Calculated properties

Within vdW-DF3-opt2, NH6AsO4 [I-42d] is found to have a cell parameter a of 7.608 Å and a unit-cell edge length c of 7.752 Å. In experiments on NH6AsO4 (I-42d), a = 7.7, c = 7.716 Å (KDP type, 298 K).

Within r2SCAN+rVV10, Ba3Er2P4S16 [#60] is found to have a cell parameter a of 19.067 Å, a unit-cell parameter b of 10.221 Å and a unit-cell edge length c of 12.559 Å. Experiment gives it a = 19.078, b = 10.241, c = 12.568 Å (293 K, diffraction, on the paper's own axes).

Within revPBE+D3, spinel cobalt(II,III) oxide (remark: D3 may have made this false) is found to have a cell parameter a of 8.067 Å. Experiment gives Co3O4 (Fd-3m) a = 8.084 Å (cubic spinel, powder XRD).

Within B3LYP, M-fergusonite samarium niobate is found to have a cell parameter a of 7.510 Å, a unit-cell parameter b of 11.400 Å, a unit-cell edge length c of 5.314 Å and an angle β between lattice vectors a and c of 134.72 deg. Experiment gives it b = 11.18 Å (powder XRD, on the paper's own axes).

hcp cadmium was studied in DFT (PBEsol), where its cell parameter a equals 2.967 Å and its unit-cell edge length c equals 5.483 Å. In the lab, Cd (P63/mmc) shows a = 2.973, c = 5.605 Å (hcp, 293 K).

orthorhombic silver chromate was studied in B3LYP, where its cell parameter a equals 10.453 Å, its unit-cell parameter b equals 7.061 Å and its unit-cell edge length c equals 5.740 Å. In the lab, it shows a = 10.063, b = 7.029, c = 5.54 Å (diffraction, on the paper's own axes).

Ba3MgTa2O9 [P-3m1] was studied in RPBE, where its cell parameter a equals 5.881 Å and its unit-cell edge length c equals 7.224 Å. As measured, Ba3MgTa2O9 (P-3m1) has a = 5.774, c = 7.095 Å (hexagonal perovskite, ceramic, 298 K).

Within vdW-DF3-opt2, BaLa2In2Se7 [#55] is found to have a cell parameter a of 12.098 Å, a unit-cell parameter b of 12.903 Å and a unit-cell edge length c of 4.202 Å.

Within HSE06 hybrid DFT, KCu4AsS4 [#4] is found to have a cell parameter a of 6.623 Å, a unit-cell parameter b of 6.472 Å, a unit-cell edge length c of 9.631 Å and an angle β between lattice vectors a and c of 103.86 deg.

Within PBE0, fluorite terbium dioxide (4f electrons not frozen in the core) is found to have a cell parameter a of 5.217 Å. Experimentally, TbO2 (Fm-3m) has a = 5.22 Å (fluorite type).

strontium thiogallate (SrGa2S4) [#70] was studied in revPBE, where its cell parameter a equals 12.469 Å, its unit-cell parameter b equals 20.984 Å and its unit-cell edge length c equals 21.594 Å. Experimentally, it has a = 12.222, b = 20.501, c = 20.843 Å (orthorhombic layered, single crystal, 293 K, Fddd setting, single-crystal XRD, on the paper's own axes).

Within revPBE+D3, tungsten tetrachloride (WCl4) [#12] is found to have a cell parameter a of 11.615 Å, a unit-cell parameter b of 6.448 Å, a unit-cell edge length c of 8.133 Å and an angle β between lattice vectors a and c of 131.70 deg. As measured, it has a = 11.782, b = 6.475, c = 8.062 Å (single crystal, single-crystal X-ray diffraction, on the paper's own axes).